Compound & Symmetry & Functional & Remark & Result & experiment \\
\hline
hexagonal Hf$_3$Ru$_3$As$_2$P & #174 & PET-MAD-S 1.6 (machine-learned potential) & - & shear modulus (VRH average) 85.51 GPa; E$_{Hill}$ 222.0 GPa; stiffness matrix element C11 311.2 GPa; stiffness matrix element C12 116.6 GPa; stiffness matrix element C13 125.5 GPa; stiffness matrix element C33 290.5 GPa & - \\
La2Au4AgIn & R-3m & MACE-MPA-0 (machine-learned potential) & doubtful: it relaxed to a cell whose proportions differ from the given one's by over 8% & shear modulus (VRH average) 5.26 GPa; E$_{Hill}$ 15.36 GPa; stiffness matrix element C11 77.04 GPa; stiffness matrix element C12 60.27 GPa; stiffness matrix element C13 59.95 GPa; stiffness matrix element C33 79.62 GPa & - \\
zinc-blende GaSb & - & r2SCAN & - & shear modulus (VRH average) 31.86 GPa; E$_{Hill}$ 79.46 GPa; stiffness matrix element C11 83.64 GPa; stiffness matrix element C12 36.72 GPa; stiffness matrix element C44 39.11 GPa & shear modulus 34 GPa (polycrystal, 298 K), Young's modulus 76 GPa (sphalerite), C11 88.87 GPa (single crystal, 293 K, ultrasonic), C12 40.23 GPa (cubic), C44 43.2 GPa (300 K) \\
HfV3C4 & C2/m & PET-OMat-S (machine-learned potential) & - & shear modulus (VRH average) 163.3 GPa; E$_{Hill}$ 404.4 GPa; polycrystalline Poisson's ratio ν (Hill average) 0.238; longitudinal wave speed c$_L$ in a polycrystal 7.731 km/s; v$_t$ (polycrystal) 4.532 km/s; θ$_D$ from the mean sound velocity 696.6 K & - \\
FeMn3Zn4 & P4/mmm & PET-OMat-S (machine-learned potential) & - & shear modulus (VRH average) 59.14 GPa; E$_{Hill}$ 148.4 GPa; stiffness matrix element C11 170.7 GPa; stiffness matrix element C12 38.30 GPa; stiffness matrix element C13 86.20 GPa; stiffness matrix element C33 147.3 GPa & - \\
1T-SnSSe & - & PBE+D3(BJ) & - & shear modulus (VRH average) 21.27 GPa; E$_{Hill}$ 53.11 GPa; stiffness matrix element C11 113.2 GPa; stiffness matrix element C12 30.82 GPa; stiffness matrix element C13 15.53 GPa & - \\
orthorhombic ZrS$_2$ & #29 & PBEsol & - & shear modulus (VRH average) 41.99 GPa; E$_{Hill}$ 109.5 GPa; relative total energy (Fm$\bar{3}$m phase taken as zero) -186.2 meV atom⁻¹; polycrystalline Poisson's ratio ν (Hill average) 0.304; longitudinal wave speed c$_L$ in a polycrystal 5.809 km/s & - \\
monoclinic Nb$_3$CrC$_2$ & #8 & PET-OMat-S (machine-learned potential) & - & shear modulus (VRH average) 88.06 GPa; E$_{Hill}$ 231.5 GPa; polycrystalline Poisson's ratio ν (Hill average) 0.315; longitudinal wave speed c$_L$ in a polycrystal 6.631 km/s; v$_t$ (polycrystal) 3.449 km/s; θ$_D$ from the mean sound velocity 485.5 K & - \\
CsCl-type NiAl & - & PET-OMat-S (machine-learned potential) & - & shear modulus (VRH average) 73.48 GPa; E$_{Hill}$ 190.8 GPa; stiffness matrix element C11 204.5 GPa; stiffness matrix element C12 134.2 GPa; stiffness matrix element C44 119.8 GPa & shear modulus 71.5 GPa (B2, 298 K), Young's modulus 206 GPa (B2), C11 212 GPa (B2, single crystal, 298 K), C12 137 GPa, C44 113 GPa (β2 (CsCl type), single crystal, 298 K) \\
diamond cubic Si & #227 & PBE & - & shear modulus (VRH average) 62.12 GPa; E$_{Hill}$ 151.1 GPa; stiffness matrix element C11 152.5 GPa; stiffness matrix element C12 56.69 GPa; stiffness matrix element C44 73.89 GPa & shear modulus 68.1 GPa (treated as isotropic solid), Young's modulus 162 GPa, C11 166 GPa (diamond, single crystal, pure), C12 64 GPa (cubic, single crystal, 298 K), C44 79.2 GPa (cubic, single crystal, 298 K) \\
tetragonal Ga$_2$AlNAs$_2$ & #119 & PET-OMAD-S (machine-learned potential) & - & shear modulus (VRH average) 41.74 GPa; E$_{Hill}$ 108.2 GPa; stiffness matrix element C11 151.7 GPa; stiffness matrix element C12 44.68 GPa; stiffness matrix element C13 71.15 GPa; stiffness matrix element C33 119.5 GPa & - \\
MgGeN2 & R3m & PET-OMAD-S (machine-learned potential) & - & shear modulus (VRH average) 64.41 GPa; E$_{Hill}$ 167.1 GPa; stiffness matrix element C11 247.7 GPa; stiffness matrix element C12 99.63 GPa; stiffness matrix element C13 61.45 GPa; stiffness matrix element C33 293.6 GPa & - \\
monoclinic ordered PbGe$_{0.5}$Si$_{2.5}$ & #8 & PET-OMat-S (machine-learned potential) & - & shear modulus (VRH average) 28.79 GPa; E$_{Hill}$ 74.04 GPa & - \\
zinc-blende GaBi & F-43m & PET-OMAD-S (machine-learned potential) & - & shear modulus (VRH average) 15.12 GPa; E$_{Hill}$ 40.17 GPa; stiffness matrix element C11 50.71 GPa; stiffness matrix element C12 33.31 GPa; stiffness matrix element C44 21.88 GPa; polycrystalline Poisson's ratio ν (Hill average) 0.329 & - \\
hexagonal ordered HgS$_{0.5}$Se$_{0.5}$ & #186 & PBEsol & doubtful & shear modulus (VRH average) 13.51 GPa; E$_{Hill}$ 37.45 GPa; stiffness matrix element C11 73.11 GPa; stiffness matrix element C12 50.59 GPa; stiffness matrix element C13 39.83 GPa; stiffness matrix element C33 86.79 GPa & - \\
orthorhombic ordered Ta$_{0.25}$Nb$_{0.75}$As$_{0.5}$P$_{0.5}$ & #25 & PET-MAD-S 1.6 (machine-learned potential) & - & shear modulus (VRH average) 96.15 GPa; E$_{Hill}$ 241.0 GPa; polycrystalline Poisson's ratio ν (Hill average) 0.253; longitudinal wave speed c$_L$ in a polycrystal 5.909 km/s; v$_t$ (polycrystal) 3.397 km/s; θ$_D$ from the mean sound velocity 439.2 K & - \\
B3N2P & P63/mmc & rVV10 & doubtful & shear modulus (VRH average) 49.33 GPa; E$_{Hill}$ 126.6 GPa; stiffness matrix element C11 516.7 GPa; stiffness matrix element C12 204.8 GPa; stiffness matrix element C13 -0.56 GPa; stiffness matrix element C33 33.52 GPa & - \\
hexagonal AgH & #186 & MACE-MPA-0+D3(BJ) (machine-learned potential) & - & shear modulus (VRH average) 26.71 GPa; E$_{Hill}$ 73.51 GPa; stiffness matrix element C11 135.3 GPa; stiffness matrix element C12 81.94 GPa; stiffness matrix element C13 79.95 GPa; stiffness matrix element C33 135.5 GPa & - \\
α-Ge & - & PET-MAD-S 1.6 (machine-learned potential) & - & shear modulus (VRH average) 35.91 GPa; E$_{Hill}$ 89.78 GPa; relative total energy (P43212 phase taken as zero) -201.9 meV atom⁻¹; polycrystalline Poisson's ratio ν (Hill average) 0.250; Vickers hardness H$_V$ from an empirical formula 5.423 GPa; longitudinal wave speed c$_L$ in a polycrystal 4.533 km/s & shear modulus 56.4 GPa (treated as isotropic solid), Young's modulus 130.3 GPa (298 K, quasi-isotropic), Poisson's ratio 0.207 (isotropic average of measured elastic constants), Knoop hardness 780 kgf/mm², or 7.65 GPa (diamond, 300 K), longitudinal speed of sound 5.41 km/s \\
monoclinic W$_3$TaGeSi$_7$ & #8 & PET-OMat-S (machine-learned potential) & - & shear modulus (VRH average) 148.2 GPa; E$_{Hill}$ 356.4 GPa; polycrystalline Poisson's ratio ν (Hill average) 0.203; longitudinal wave speed c$_L$ in a polycrystal 6.366 km/s; v$_t$ (polycrystal) 3.888 km/s; θ$_D$ from the mean sound velocity 528.6 K & - \\
α-AuTi$_3$ & - & PET-OMAD-S (machine-learned potential) & - & shear modulus (VRH average) 20.97 GPa; E$_{Hill}$ 59.70 GPa; stiffness matrix element C11 142.9 GPa; stiffness matrix element C12 123.2 GPa; stiffness matrix element C44 34.60 GPa & - \\
Al & Fm-3m & PET-OMAD-S (machine-learned potential) & - & shear modulus (VRH average) 37.09 GPa; E$_{Hill}$ 96.61 GPa; polycrystalline Poisson's ratio ν (Hill average) 0.302; longitudinal wave speed c$_L$ in a polycrystal 6.876 km/s; v$_t$ (polycrystal) 3.660 km/s; θ$_D$ from the mean sound velocity 481.4 K & shear modulus 25 GPa (approximate), Young's modulus 72 GPa (fcc, 293 K), Poisson's ratio 0.34 (face-centered cubic), longitudinal speed of sound 6300 m/s (293 K), transverse speed of sound 3.1 km/s (torsion wave in bar), Debye temperature 420 K (fcc, approximate) \\
orthorhombic ordered In$_{0.2}$Ga$_{0.8}$As & #44 & GFN1-xTB (tight binding) & - & shear modulus (VRH average) 27.12 GPa; E$_{Hill}$ 70.56 GPa & - \\
tetragonal PdFeCo$_3$Ni$_3$ & #99 & PET-OMat-S (machine-learned potential) & - & shear modulus (VRH average) 78.10 GPa; E$_{Hill}$ 205.1 GPa; stiffness matrix element C11 240.3 GPa; stiffness matrix element C12 164.7 GPa; stiffness matrix element C13 146.7 GPa; stiffness matrix element C33 249.9 GPa & - \\
rutile FeF$_2$ & - & CHGNet 0.3.0 (machine-learned potential) & - & shear modulus (VRH average) 18.15 GPa; E$_{Hill}$ 49.95 GPa; polycrystalline Poisson's ratio ν (Hill average) 0.376; longitudinal wave speed c$_L$ in a polycrystal 4.749 km/s; v$_t$ (polycrystal) 2.117 km/s; θ$_D$ from the mean sound velocity 303.8 K & Debye temperature 298 K \\
orthorhombic NbMoO$_4$ & #31 & PET-MAD-S 1.6 (machine-learned potential) & - & shear modulus (VRH average) 90.57 GPa; E$_{Hill}$ 239.4 GPa; polycrystalline Poisson's ratio ν (Hill average) 0.321; longitudinal wave speed c$_L$ in a polycrystal 7.484 km/s; v$_t$ (polycrystal) 3.839 km/s; θ$_D$ from the mean sound velocity 569.0 K & - \\
tetragonal HfTa$_2$Nb$_2$N$_5$ & #107 & SevenNet-0 (machine-learned potential) & - & shear modulus (VRH average) 106.7 GPa; E$_{Hill}$ 287.8 GPa; stiffness matrix element C11 444.2 GPa; stiffness matrix element C12 290.5 GPa; stiffness matrix element C13 226.8 GPa; stiffness matrix element C33 480.5 GPa & - \\
monoclinic VTi$_2$NiSi$_4$ & #6 & PET-OMat-S (machine-learned potential) & - & shear modulus (VRH average) 57.01 GPa; E$_{Hill}$ 151.4 GPa & - \\
trigonal YScFe$_2$O$_6$ & #164 & MACE-MPA-0 (machine-learned potential) & - & shear modulus (VRH average) 61.33 GPa; E$_{Hill}$ 161.6 GPa; stiffness matrix element C11 222.2 GPa; stiffness matrix element C12 120.1 GPa; stiffness matrix element C13 115.2 GPa; stiffness matrix element C33 186.5 GPa & - \\
MgHgO2 & P3m1 & MACE-MPA-0 (machine-learned potential) & - & shear modulus (VRH average) 19.60 GPa; E$_{Hill}$ 54.55 GPa; stiffness matrix element C11 109.5 GPa; stiffness matrix element C12 61.96 GPa; stiffness matrix element C13 60.45 GPa; stiffness matrix element C33 192.9 GPa & - \\
Al2AsSb & R3m & PET-OMAD-S (machine-learned potential) & - & shear modulus (VRH average) 31.26 GPa; E$_{Hill}$ 79.21 GPa; stiffness matrix element C11 102.3 GPa; stiffness matrix element C12 33.62 GPa; stiffness matrix element C13 31.58 GPa; stiffness matrix element C33 112.2 GPa & - \\
chalcopyrite AgGaSe$_2$ & - & PBEsol & - & shear modulus (VRH average) 18.66 GPa; E$_{Hill}$ 50.77 GPa; stiffness matrix element C11 79.51 GPa; stiffness matrix element C12 53.90 GPa; stiffness matrix element C13 52.39 GPa & C11 80.1 GPa (inelastic neutron scattering), C12 51.6 GPa (inelastic neutron scattering), C13 52.6 GPa (inelastic neutron scattering) \\